DFT results

| formula | space group | method | remark | E_form [eV per atom] | experimental value |
|---|---|---|---|---|---|
| HfPtSn2S8 | C2/m, #12 | DFT-r2SCAN | - | -0.8 | - |
| NbMo2 | Fmmm | PET-OMAD-S (machine-learned potential) | - | 0.0 | - |
| Cs3CdH5 | I4/mcm, #140 | mBEEF | - | -0.3 | - |
| LiCd2Ti6C3 | Cm, #8 | PET-OMat-S (machine-learned potential) | - | -0.5 | - |
| SnGe5S2Te4 | Cm, #8 | DFT-HSE06 | - | -0.1 | - |
| MoSi2 | P4/mmm, #123 | DFT (LDA) | - | -0.1 | MoSi2 (I4/mmm): formation enthalpy -137.1 kJ/mol, or -0.4736 eV/atom (298 K, combustion calorimetry) |
| AgPb2Br5 | C2/c, #15 | r2SCAN+rVV10+SOC | doubtful: it includes the strain energy of another functional's geometry | -1.0 | - |
| Hf3WSe5Te3 | P3m1, #156 | rev-vdW-DF2 | doubtful: it includes the strain energy of another functional's geometry | -0.9 | - |
| Sc2PdAg | P4/mmm | rVV10 | - | -0.6 | - |
| Cu2Ga2Se3Te | C2, #5 | vdW-DF3-opt2 | doubtful: it includes the strain energy of another functional's geometry | -0.4 | - |
| HfZrVN3 | P-6m2 | DFT-r2SCAN | - | -1.5 | - |
| Ba2OsH6 | Fm-3m, #225 | revTPSS | - | -0.5 | - |